* TlGaTeSe in Amm2, #38: MACE-MPA-0 (machine-learned potential) heat of formation -0.5 eV/atom
* α-PbO2-type titanium dioxide, +1% (100) biaxial strain: rigid-ion Morse (force field) atomic volume 11 Å³/atom [observed: unstrained TiO2 (P42/mnm): volume = 10.38 Å³/atom (diffraction)]
* CdRhPtBi in F-43m, #216: MACE-MPA-0 (machine-learned potential) atomic volume 19 Å³/atom
* TaNbRu2 in P4/mmm, +2.25% biaxial strain in the (001) plane, other dimensions held: DFT (PBEsol) (remark: doubtful) energy difference ΔE with respect to the unstrained lattice 24.87 meV/atom
* InN in P-6m2: rev-vdW-DF2 atomic volume 14 Å³/atom [observed: InN (P63mc): volume = 15.39 Å³/atom (diffraction)]
* ZnSnO2 in P4mm: r2SCAN+D3(BJ) harmonic average of the effective mass of holes over crystal directions 2.007 m_0
* In2B3N3As2 in R3m, #160, under an applied pressure of 4.5 GPa: r2SCAN+rVV10 a-axis lattice constant 2.974 angstrom, c-axis length 48.09 angstrom, density ρ 6.139 g cm⁻³, nearest-neighbor distance averaged over all atoms 1.807 angstrom, minimum first-shell coordination distance d_min of B 1.496 angstrom, distance from boron to the furthest atom in its first coordination sphere 1.795 angstrom
* SnGeO4 in I41/a: DFT (PBEsol) (remark: without LO-TO splitting) highest optical phonon frequency at Γ 766 cm⁻¹
* Sb2OSe2 in P4/nmm, #129, uniaxial strain ε = -1% along [100]: PBE+D3(BJ) energy difference ΔE with respect to the unstrained lattice 0.606 meV/atom, tension-positive uniaxial stress -0.871 GPa
* Cd5S3Se2 in R3m, #160, uniaxial strain ε = +1.5% along [0001]: PET-MAD-S 1.6 (machine-learned potential) energy difference ΔE with respect to the unstrained lattice 1.162 meV/atom, tension-positive uniaxial stress 0.932 GPa
* HfZrGe2O8 in I-4, #82, -1% (100) biaxial strain: MACE-MPA-0 (machine-learned potential) energy difference ΔE with respect to the unstrained lattice 2.564 meV/atom, mean in-plane normal stress in the tension-positive convention -3.884 GPa
* WMoS4 in C2/m, #12, under an applied pressure of 3 GPa: PET-OMAD-S+D3(BJ) (machine-learned potential) atomic volume 16 Å³/atom